| crystal | symmetry | system | theory | remark | result | lab value |
|---|---|---|---|---|---|---|
| rhombohedral SrIrCuZn | No. 160 | uniaxially strained by -1.5% along [11̄00] | PET-MAD-S 1.6 (machine-learned potential) | - | volume per atom 21.0 Å^3/atom | - |
| rhombohedral CrCuSi₂Te₆ | No. 146 | - | r²SCAN+D3(BJ) | - | crystallographic density Dx 5.780 g/cc; average nearest-neighbor distance 2.520 Å; lattice parameter along the a axis 6.779 Å; unit-cell parameter c 20.30 Å; mean separation ⟨d⟩ between chromium and its 6 closest neighbors 2.756 Å; mean separation ⟨d⟩ between copper and its 6 closest neighbors 2.758 Å | - |
| orthorhombic Lu₃GaO₆ | No. 36 | under an applied pressure of 12 GPa | HSE06+BSE | - | BSE refractive index at 589 nm 2.064 | - |
| Ta2W2Al | I4/mmm | - | PET-OMat-S (machine-learned potential) | - | GH 79.38 GPa; polycrystalline Young's modulus (Hill) 211.7 GPa; C11 288.6 GPa; C12 192.9 GPa; C13 154.2 GPa; C33 322.5 GPa | - |
| tetragonal MgCdPb₂N₄ | No. 82 | - | SevenNet-l3i5 (machine-learned potential) | - | compression modulus 101 GPa | - |
| monoclinic CdHg₂ZnTe₄ | No. 6 | - | PBEsol | - | GH 15.13 GPa; polycrystalline Young's modulus (Hill) 40.60 GPa; frequency of the highest optical mode at Γ in the computed cell 172.3 cm^-1; ΔE_mix vs. Pm Cd₃ZnTe₄ and Pm Hg₃ZnTe₄ 1.990 meV atom⁻¹; Poisson's ratio νH in the Hill approximation 0.341; longitudinal wave speed cL in a polycrystal 3.013 km s⁻¹ | - |
| AuAg2In | I-4m2 | - | HSE06 | - | enthalpy of formation -0.13 eV per atom | - |
| rhombohedral MnFe₂Zn₄ | No. 166 | - | GAM | - | magnetization M 1.31 Bohr magnetons per atom | - |
| NaTlZnS2 | C2/m | - | evGW0@PBEsol | - | calculated smallest direct gap 2.552 eV | - |
| hexagonal MoTe₂ | - | shear strain of +1.2% between the [112̄0] and [0001] directions | r²SCAN+rVV10 | without LO-TO splitting | highest phonon wavenumber at q = 0 (without LO–TO splitting) 293 cm^-1 | unstrained MoTe2 (P63/mmc): highest zone-centre phonon 290 cm⁻¹ (micro-Raman) |
| trigonal SnGe₂O₆ | No. 162 | - | r2SCAN | doubtful: two programs disagree under PBEsol | Δn (ne − no) -0.054 | - |
| hexagonal Hf₄AsGaN₂ | No. 187 | - | LDA | - | average DOS within approximately ±0.2 eV of the Fermi level 0.320 states/eV per atom | - |
| tetragonal Au₂CdZn | No. 123 | - | PBEsol | doubtful | average band velocity magnitude at EF 12.37 10⁵ m/s | - |
| cubic NbPd₂Sn | No. 225 | - | MACE-MPA-0 (machine-learned potential) | - | volume per atom 17.5 Å^3/atom | - |
| cubic Sn₃InN | No. 221 | - | MACE-MPA-0 (machine-learned potential) | - | compression modulus 36 GPa | - |
| monoclinic SrZnB₂O₅ | No. 5 | - | PBEsol | - | average electron effective mass 0.49 m₀ | - |
| hexagonal W₄C₂SiGe | No. 187 | - | PET-OMat-S (machine-learned potential) | - | volume per atom 13.2 Å^3/atom | - |
| MoCu3Al2 | P4/mmm | - | HSE06 | - | calculated VBM–CBM gap 0.00 eV | - |
| Ta2MoLi | P4/mmm | - | PET-MAD-S 1.6 (machine-learned potential) | - | lowest optical phonon frequency at Γ (imaginary shown as negative) 85.22 cm^-1 | - |
| tetragonal Fe₆Ga₂C | No. 123 | - | PBEsol | - | volume per atom 10.8 Å^3/atom | - |
| tetragonal BaCrNiAs₂ | No. 119 | under an applied pressure of 4 GPa | r2SCAN | doubtful | lattice parameter along the a axis 3.929 Å; unit-cell parameter c 12.93 Å; crystallographic density Dx 6.618 g/cc; average nearest-neighbor distance 2.586 Å; min. Ni–1NN distance 2.397 Å; longest Ni–X distance (X = first-shell neighbor) 2.397 Å | - |
| pyrochlore Ca₂Ta₂O₇ | - | - | GAM | without LO-TO splitting | highest phonon wavenumber at q = 0 (without LO–TO splitting) 854 cm^-1 | - |
| tetragonal ZrInAl₂ | No. 119 | - | PBEsol | - | C13 48.30 GPa; C33 192.6 GPa; C44 80.29 GPa; direction-averaged Drude plasma frequency 4.560 eV; basal-plane Drude plasma energy ħω_p 4.702 eV; intraband plasma frequency ωp (E ∥ c) 4.261 eV | - |
| hexagonal TiWInC | No. 187 | - | PET-OMAD-S (machine-learned potential) | - | GH 84.50 GPa; polycrystalline Young's modulus (Hill) 215.1 GPa; C11 266.0 GPa; C12 99.96 GPa; C13 106.7 GPa; C33 260.2 GPa | - |